Simulation summary

| Crystal | Space group | System | Theory | Remark | Result | lab value |
|---|---|---|---|---|---|---|
| Cs2RbKCd4P4 | C2/m | +2% biaxial strain in the (010) plane, other dimensions held | DFT (r2SCAN) | - | nearest-neighbor distance averaged over all atoms 2.971 Å; shortest Cd–X distance (X in the first shell) 2.573 Å; longest center-to-vertex distance in the Cd coordination polyhedron 2.598 Å | - |
| Cd<sub>2</sub>HgS<sub>2</sub>Se | No. 44 | - | vdW-DF | - | θ<sub>D</sub> from elastic constants 165.0 K | - |
| PbSe | R3m | - | DFT (PBEsol) | - | CBM effective mass 0.85 m_0 | PbSe (Fm-3m): electron mass 0.07 m_e (300 K) |
| ScAgCr<sub>2</sub>O<sub>8</sub> | No. 119 | 8 GPa | hybrid DFT (HSE06) | - | ΔV/V -6.391 % | - |
| dimanganese boride | No. 140 | (001)-plane biaxial strain: +3% | vdW-DF2 | - | volume 9.5 Å³/atom | unstrained Mn2B (I4/mcm): volume 9.29 Å³/atom (diffraction) |
| Ba<sub>3</sub>Y<sub>4</sub>O<sub>9</sub> | No. 146 | (10-10)-plane biaxial strain: +1% | PET-OMAD-S (machine-learned potential) | - | volume 16.9 Å³/atom | - |
| Hf<sub>3</sub>Pt<sub>5</sub> | No. 55 | - | MVS | doubtful: the average over energy may be far from the value at the Fermi level itself, and can even change the other way | near-Fermi-level density of states (DOS, window half-width ≈ 0.4 eV) 0.458 states/eV per atom | - |
| ordered Cd<sub>0.5</sub>Zn<sub>0.5</sub>S<sub>0.5</sub>Se<sub>0.5</sub> | No. 186 | (10-10)-plane biaxial strain: +2% | DFT (r2SCAN) | - | E<sub>strained</sub> − E<sub>unstrained</sub> 5.720 meV/atom; half-trace of the in-plane stress tensor (compression negative) 1.994 GPa | - |
| Pb2GeMgTe4 | Cmmm | at 2 GPa | DFT (r2SCAN) | - | longest center-to-vertex distance in the Pb coordination polyhedron 3.109 Å; ΔV/V -4.031 % | - |
| lithium vanadium disulfide | No. 12 | - | optB88-vdW | - | calculated E<sub>g</sub> 0.00 eV | - |
| PtGe2O4 | P21/c | - | rev-vdW-DF2 | - | calculated E<sub>g</sub> 0.26 eV | - |
| Cr<sub>5</sub>Ge<sub>3</sub>C | No. 193 | under uniaxial strain of -2.4% in the [0001] direction | DFT (PBEsol) | - | average transverse strain 0.620 % | - |
| double perovskite BYNO | - | (001)-plane biaxial strain: +0.8% | PET-OMAD-S (machine-learned potential) | without LO-TO splitting | highest Γ-point phonon frequency 777 cm⁻¹ | unstrained Ba2YNbO6 (Fm-3m): highest zone-centre phonon 806 cm⁻¹ (powder, Raman) |
| Ta<sub>7</sub>Ni | No. 139 | 3 GPa | optB88-vdW | - | near-Fermi-level density of states (DOS, window half-width ≈ 0.2 eV) 0.739 states/eV per atom | - |
| Ba<sub>2</sub>AgHg<sub>4</sub>Sb<sub>3</sub> | No. 115 | at the lattice parameters of Ba<sub>2</sub>AgAu<sub>4</sub>Sb<sub>3</sub> | DFT (r2SCAN) | - | nearest-neighbor distance averaged over all atoms 2.928 Å; mean distance between the Hg site and its first-shell neighbors 2.798 Å | - |
| C<sub>16</sub>H<sub>6</sub>Cl<sub>2</sub>N<sub>4</sub> | No. 14 | - | HSE06+D3(BJ) | - | calculated minimum direct band gap 2.414 eV | - |
| chalcopyrite zinc germanium phosphide | No. 122 | uniaxially strained by +3% along [110], zero transverse strain | hybrid DFT (HSE06) | - | calculated minimum direct band gap 1.947 eV; E<sub>strained</sub> − E<sub>unstrained</sub> 8.728 meV/atom; uniaxial tensile stress (negative in compression) 4.487 GPa | unstrained ZnGeP2 (chalcopyrite, I-42d): smallest direct gap 2.37 eV (298 K) |
| C<sub>12</sub>H<sub>4</sub>Cl<sub>4</sub>S<sub>4</sub> | No. 14 | 3 GPa | HSE06+D3(BJ) | - | CBM effective mass 6.78 m_0 | - |
| ordered PbS<sub>0.5</sub>Te<sub>0.5</sub> | No. 166 | - | HSEsol | - | calculated minimum direct band gap 0.967 eV | - |
| PCl5 | P21/c | - | rVV10 | - | heat of formation -0.71 eV atom⁻¹ | PCl5 (P4/n): formation enthalpy -443.5 kJ/mol, or -0.7661 eV/atom (298 K) |
| GeSb<sub>4</sub>STe<sub>6</sub> | No. 164 | - | r²SCAN+rVV10 | - | heat of formation -0.15 eV atom⁻¹ | - |
| Ti3Ni2Cu2Al | Pmm2 | - | DFT (r2SCAN) | doubtful: it includes the strain energy of another functional's geometry | heat of formation -0.27 eV atom⁻¹ | - |
| Bi<sub>3</sub>SbSeTe<sub>5</sub> | No. 6 | (001)-plane biaxial strain: -0.5% | HSE06+D3 | - | volume 32.9 Å³/atom | - |
| NiMoH6 | R-3m | - | DFT (PBEsol) | - | calculated E<sub>g</sub> 0.00 eV | - |
| Ni2AgCu2In | P-6m2 | - | AM05 | doubtful: it includes the strain energy of another functional's geometry | heat of formation 0.16 eV atom⁻¹ | - |
| Sc4SnAsTe2 | P2/m | on the lattice of Sc4GeAsTe2 | hybrid DFT (HSE06) | - | θ<sub>D</sub> from elastic constants 345.6 K | - |
| K<sub>2</sub>AgAuS<sub>2</sub> | No. 59 | - | DFT (PBEsol) | - | total energy with respect to the P-6m2 configuration with 0% unlike-atom pairs 4.854 meV/atom | - |
| Lu<sub>2</sub>CN<sub>2</sub>O<sub>2</sub> | No. 194 | - | DFT (r2SCAN) | - | volumetric mass density 7.591 g/cc; nearest-neighbor distance averaged over all atoms 1.771 Å; unit cell dimension a 3.625 Å; unit cell dimension c 16.22 Å; avg. NN distance at the Lu site (3 neighbors) 2.177 Å | - |
| ytterbium oxychloride | No. 166 | under uniaxial strain of -3% in the [11-20] direction | rev-vdW-DF2 | - | CBM effective mass 1.22 m_0 | - |
| Pb<sub>3</sub>ZnSeTe<sub>3</sub> | No. 156 | - | DFT (PBEsol) | - | lowest photon energy hν with α ≥ 10 μm⁻¹ 1.550 eV; reflectance at 589 nm 37.25 %; refractive index at 589 nm 3.865; extinction coefficient k at 589 nm 0.985; refractive index at 193 nm 0.922; extinction coefficient k at 193 nm 1.858 | - |
| Zr<sub>3</sub>CuAs | No. 63 | - | vdW-DF-C09 | doubtful: it includes the strain energy of another functional's geometry | heat of formation -0.42 eV atom⁻¹ | - |
| NbWCN | No. 156 | 12 GPa | WC | - | near-Fermi-level density of states (DOS, window half-width ≈ 0.2 eV) 0.443 states/eV per atom | - |